DFT results

intermetallic Ir$_{3}$Rh$_{3}$Pt$_{2}$Al$_{8}$ (space group Fmm2) (Fmm2-ordered, unlike-pair fraction 43%) was studied in PET-MAD-S 1.6 (machine-learned potential) (remark: doubtful: it relaxed to a cell whose proportions differ from the given one's by over 8%), where its volume per atom equals 13.6 Å^3/atom.

Measurements on Pt2Si (I4/mmm) find a volume of 15.49 Å³/atom (diffraction). Within BEEF-vdW, Pt2Si (space group P-62m) is found to have a volume per atom of 15.0 Å^3/atom.